Formula & Space group & Theory & Remark & Result & expt. \\
\hline
LaEuZr2O7 & Imma & DFT-HSE06 & - & theoretical minimum direct band gap 3.02 eV & - \\
ZrCoGa$_5$ & P4/mmm, No. 123 & DFT-r2SCAN & - & mean Bader effective charge Q$_B$ of Zr 1.34 e; mean Bader effective charge Q$_B$ of Co -0.56 e; mean Bader effective charge Q$_B$ of Ga -0.16 e & - \\
La2Pt4InAl3 & P-4m2 & DFT-r2SCAN & - & electronic density of states N(E$_F$) with SO coupling 0.63 per eV per atom & - \\
Y$_6$SbAs$_2$Se$_3$ & C2/m, No. 12 & r2SCAN+rVV10 & - & density of states at the Fermi level 0.34 per eV per atom & - \\
Mo2CrSi & P42/mmc & DFT-r2SCAN & - & Cr–Cr nearest-neighbor distance 2.36 Å; Mo–Mo nearest-neighbor distance 2.40 Å; first-neighbor distance r(Mo–Si) 2.65 Å & - \\
Sr2PdPt4Sb3 & P-4m2 & DFT-r2SCAN & - & bandwidth of hyperbolic dispersion 0.00 eV; mean interband ε″ (800–2500 nm) 21 & - \\
RbCu$_2$F$_4$ & I4$_1$/a, No. 88 & DFT-HSE06 & - & largest unsigned sphere-projected magnetic moment among copper sites 0.42 μ_B & - \\
Ni$_8$PdPt$_6$ & C2/m, No. 12 & DFT-r2SCAN & - & mean Bader effective charge Q$_B$ of Ni 0.34 e; mean Bader effective charge Q$_B$ of Pd -0.07 e; mean Bader effective charge Q$_B$ of Pt -0.44 e & - \\
Cd$_2$ZnSnF$_8$ & Cmmm, No. 65 & DFT-r2SCAN & - & energy offset between the first and second valence bands 1.95 eV & - \\
Gd3In & Pm-3m & DFT-r2SCAN & - & gadolinium electric field gradient (V$_{zz}$) 5.71 ×10²¹ V/m²; electric field gradient asymmetry η at the gadolinium nucleus 0.00; magnitude of the Gd quadrupole coupling constant 175 MHz; maximum gadolinium nuclear quadrupole resonance (NQR) frequency 87.7 MHz; indium electric field gradient (V$_{zz}$) 0.00 ×10²¹ V/m² & - \\
Li3PaNp2Te6 & C2/m & r2SCAN+rVV10 & - & magnetization M 0.8 μB per atom & - \\
iron(III) niobate & Pnc2, No. 30 & r2SCAN+U & - & volume 11 A^3/atom & FeNbO4 (P2/c): volume 10.82 Å³/atom (diffraction) \\
Co2CeP2 & I4/mmm, no. 139 & DFT-r2SCAN & metallic, and in good metals electrons carry most of the heat & B/G ratio 1.27; longitudinal sound velocity v$_L$ 6.17 km s⁻¹; transverse sound velocity 3.83 km s⁻¹; average speed of sound 4.22 km s⁻¹; Debye temperature θ$_D$ 517 K; amorphous limit of the lattice thermal conductivity 1.3 W/mK & - \\
PdF2-type magnesium fluoride & - & DFT-r2SCAN & - & m*$_{DOS}$ (electrons) 0.51 mₑ; conduction band effective density of states N$_c$ at 300 K 9.3e+18 cm^-3; effective mass of holes 6.7 mₑ; m$_h$* (DOS) 14 mₑ; N$_v$ at 300 K 1.3e+21 cm^-3; energy offset between the first and second valence bands 0.00 eV & - \\
YPd$_4$Au$_3$ & Pmma, No. 51 & DFT-r2SCAN & - & 4d orbital population per Y atom (occupied states) 1.9; DOS-weighted average of E − E$_F$ over occupied Y 4d states -3.30 eV; 4d orbital population per Pd atom (occupied states) 9.4; DOS-weighted average of E − E$_F$ over occupied Pd 4d states -2.53 eV; 5d orbital population per Au atom (occupied states) 9.7; DOS-weighted average of E − E$_F$ over occupied Au 5d states -4.33 eV & - \\
TiPd2CuAu & P21/m & DFT-r2SCAN & - & 3d orbital population per Ti atom (occupied states) 2.8; DOS-weighted average of E − E$_F$ over occupied Ti 3d states -2.21 eV; 4d orbital population per Pd atom (occupied states) 9.3; DOS-weighted average of E − E$_F$ over occupied Pd 4d states -3.14 eV; 3d orbital population per Cu atom (occupied states) 9.7; DOS-weighted average of E − E$_F$ over occupied Cu 3d states -2.61 eV & - \\
La$_2$AlTe & Cmcm, No. 63 & r2SCAN+rVV10 & - & mean Bader effective charge Q$_B$ of La 1.35 e; mean Bader effective charge Q$_B$ of Al -1.26 e; mean Bader effective charge Q$_B$ of Te -1.44 e & - \\
CaMnCoC$_2$ & I$\bar{4}$m2, No. 119 & DFT-r2SCAN & With all its spins parallel, the crystal lies 2.6 meV per spin above this order in r2SCAN, which is far less than in the model. So its spins don't follow the model, and none of these values can be relied on & mean atomic spin moment of manganese including its induced spin density 1.8 μ_B; mean atomic spin moment of cobalt including its induced spin density 0.43 μ_B & - \\
Pd2UGe2 & I4/mmm, no. 139 & DFT-r2SCAN & - & uranium 6d density of states at the Fermi energy per eV per uranium atom 0.55; uranium 5f density of states at the Fermi energy per eV per uranium atom 1.14; palladium 4d density of states at the Fermi energy per eV per palladium atom 0.35; germanium 4s density of states at the Fermi energy per eV per germanium atom 0.048; germanium 4p density of states at the Fermi energy per eV per germanium atom 0.32 & - \\
HfNiPt & P4/nmm & DFT-r2SCAN & - & G 62.5 GPa; elastic modulus 170 GPa; ν 0.36; calculated density 14.9 g/cm³; bulk modulus under hydrostatic loading 198 GPa; universal anisotropy 1.1 & - \\
GdDyCu$_2$O$_2$Se$_2$ & P4mm, No. 99 & DFT-HSE06 & 4f levels left out & theoretical minimum direct band gap 2.41 eV & - \\
Co9ErSi2 & I4_1/amd, no. 141 & DFT-r2SCAN & - & silicon electric field gradient (V$_{zz}$) 2.30 ×10²¹ V/m²; electric field gradient asymmetry η at the silicon nucleus 0.36 & - \\
TiPt$_2$Ga$_2$ & Pmmn, No. 59 & DFT-r2SCAN & - & Re(ε) at 633 nm 5.2; ε″(633 nm) 22 & - \\
FeNiRh & Imm2, No. 44 & DFT-r2SCAN & - & iron 3d density of states at the Fermi energy per eV per iron atom 0.39; nickel 3d density of states at the Fermi energy per eV per nickel atom 0.93; rhodium 4d density of states at the Fermi energy per eV per rhodium atom 0.54 & - \\
HoTbNCl3 & C2/m, no. 12 & r2SCAN+rVV10 & - & m$_e$*[010] 0.92 mₑ; effective mass of electrons at an angle of 14° to the crystallographic a axis 1.4 mₑ; m$_e$* (14° from c*) 4.3 mₑ & - \\
Sr3MgZn8 & R3m & DFT-r2SCAN & - & density of states at the Fermi level 0.47 per eV per atom & - \\
Ag$_3$InGa$_3$ & P6$_3$/mmc, No. 194 & DFT-r2SCAN & - & bulk resistivity times mean free path along the axis where the product is largest 13.2 ×10⁻¹⁶ Ω m² & - \\
Zn$_2$SiTe$_4$ & I$\bar{4}$2m, No. 121 & r2SCAN+rVV10 shifted to the HSE06 gap & - & n$_o$(589 nm) 3.21; real part of the refractive index for E ∥ c at 589 nm 3.23 & - \\
Zr2Ni9Ge & P4/mmm & DFT-r2SCAN & - & unscreened Drude plasma frequency ħω_p 2.09 eV; minimum unscreened ħω_p over polarizations 1.59 eV; position of the lowest plasmon resonance 16.01 eV; LSPR quality factor −ε′/ε″ (λ = 633 nm) 0.20; percentage of solar radiation absorbed by an opaque slab 39 %; visible light transmittance of a 10 nm film 17 % & - \\
Co$_5$Ru & Amm2, No. 38 & DFT-r2SCAN & - & mean Bader atomic volume of cobalt 10.7 Å^3; mean Bader atomic volume of ruthenium 14.2 Å^3 & - \\
Ca$_6$Pd$_3$Cu & P2$_1$/m, No. 11 & DFT-r2SCAN & - & formation energy per atom -0.4 eV/atom & - \\
Ba$_2$ZrS$_4$ & Pnma, No. 62 & r2SCAN+rVV10 & - & volume 30 A^3/atom & - \\